We ran SevenNet-0 (machine-learned potential) on Sc₃C (P6₃/mcm, no. 193) (remark: without LO-TO splitting) and found that its maximum zone-center phonon frequency (no LO-TO splitting) is 482 cm^-1.

We ran HSE06 on AlGaSe₅ (I4̄, no. 82) (remark: without LO-TO splitting) and found that its maximum zone-center phonon frequency (no LO-TO splitting) is 387 cm^-1.

When InGa₃Sb₃As (Pmm2, no. 25) (+1.5% strain along the [100] axis, no transverse cell relaxation) is calculated with PBEsol (remark: without LO-TO splitting), the maximum zone-center phonon frequency (no LO-TO splitting) is 229 cm^-1.

When MoAl₃Cu₂ (P4/mmm, no. 123) is calculated with EAM (force field) (remark: doubtful: it relaxed to a cell whose proportions differ from the given one's by over 8%; without LO-TO splitting), the maximum zone-center phonon frequency (no LO-TO splitting) is 273 cm^-1.

We ran SevenNet-0 (machine-learned potential) on Ca₃CoO₆ (C2/m, no. 12) (remark: without LO-TO splitting) and found that its maximum zone-center phonon frequency (no LO-TO splitting) is 605 cm^-1.

When CIn4Cl6O (R3m) is calculated with r²SCAN+D3(BJ) (remark: without LO-TO splitting), the maximum zone-center phonon frequency (no LO-TO splitting) is 2219 cm^-1.

We ran PBEsol on In₅P₂AsBi₂ (R3m, no. 160) (fixed In₅P₂AsSb₂ cell) (remark: without LO-TO splitting) and found that its maximum zone-center phonon frequency (no LO-TO splitting) is 319 cm^-1.

When 2H-ScCuO₂ (P6₃/mmc, no. 194) (uniaxially strained by -3% along [11̄00]) is calculated with r2SCAN (remark: without LO-TO splitting), the maximum zone-center phonon frequency (no LO-TO splitting) is 748 cm^-1.

We ran r2SCAN on ScAuSe₂ (R3m, no. 160) (remark: without LO-TO splitting) and found that its maximum zone-center phonon frequency (no LO-TO splitting) is 279 cm^-1.

We ran PBEsol on YTaAs (I4/mmm, no. 139) (remark: without LO-TO splitting) and found that its maximum zone-center phonon frequency (no LO-TO splitting) is 224 cm^-1.

When Ti₃S₃Se₂Te (R3, no. 146) (at 1.5 GPa) is calculated with rVV10 (remark: without LO-TO splitting), the maximum zone-center phonon frequency (no LO-TO splitting) is 346 cm^-1.

When RbBC (P6₃/mmc, no. 194) is calculated with PBEsol (remark: without LO-TO splitting), the maximum zone-center phonon frequency (no LO-TO splitting) is 786 cm^-1.

We ran r2SCAN on SrCa₂S₃ (P3̄m1, no. 164) (remark: without LO-TO splitting) and found that its maximum zone-center phonon frequency (no LO-TO splitting) is 312 cm^-1.

When In₄S₂Te₃Se (P1, no. 1) ((010) in-plane biaxial strain of +2%, no out-of-plane cell relaxation) is calculated with r2SCAN (remark: without LO-TO splitting), the maximum zone-center phonon frequency (no LO-TO splitting) is 335 cm^-1.

When zircon-type ZrSiO₄ (under biaxial strain of +4.5% in the (110) plane) is calculated with r²SCAN+D3(BJ) (remark: without LO-TO splitting), the maximum zone-center phonon frequency (no LO-TO splitting) is 952 cm^-1. In the lab, unstrained ZrSiO4 (zircon, tetragonal, I41/amd) shows a highest zone-centre phonon of 1008 cm⁻¹ (Raman spectroscopy).

We ran PBEsol+D3(BJ) on BeS (P-3m1) (-1% biaxial strain in the (0001) plane) (remark: without LO-TO splitting) and found that its maximum zone-center phonon frequency (no LO-TO splitting) is 630 cm^-1.

We ran MACE-MPA-0 (machine-learned potential) on CsRbK₂CdAs₂ (R3m, no. 160) (remark: without LO-TO splitting) and found that its maximum zone-center phonon frequency (no LO-TO splitting) is 243 cm^-1.

When AgZr₆Al (P4/mmm, no. 123) is calculated with PBEsol (remark: without LO-TO splitting), the maximum zone-center phonon frequency (no LO-TO splitting) is 257 cm^-1.

We ran PBEsol on SnGe₅N₈ (F4̄3m, no. 216) (remark: without LO-TO splitting) and found that its maximum zone-center phonon frequency (no LO-TO splitting) is 880 cm^-1.

When cadmium aluminum selenide (Cccm, no. 66) is calculated with PBEsol (remark: without LO-TO splitting), the maximum zone-center phonon frequency (no LO-TO splitting) is 412 cm^-1.

When Sn₂Cd₃SSe₄ (Imm2, no. 44) is calculated with PBEsol (remark: without LO-TO splitting), the maximum zone-center phonon frequency (no LO-TO splitting) is 292 cm^-1.

We ran Hartree-Fock on Cd₂Mg₃S₃Se₂ (R3m, no. 160) (remark: without LO-TO splitting) and found that its maximum zone-center phonon frequency (no LO-TO splitting) is 387 cm^-1.

We ran PBEsol+D3(BJ) on KInCl₂ (R3̄m, no. 166) (remark: doubtful: it relaxed to a cell whose proportions differ from the given one's by over 8%; without LO-TO splitting) and found that its maximum zone-center phonon frequency (no LO-TO splitting) is 231 cm^-1.

When Hf₂MoPd (P4/mmm, no. 123) is calculated with HSE06 (remark: without LO-TO splitting), the maximum zone-center phonon frequency (no LO-TO splitting) is 210 cm^-1.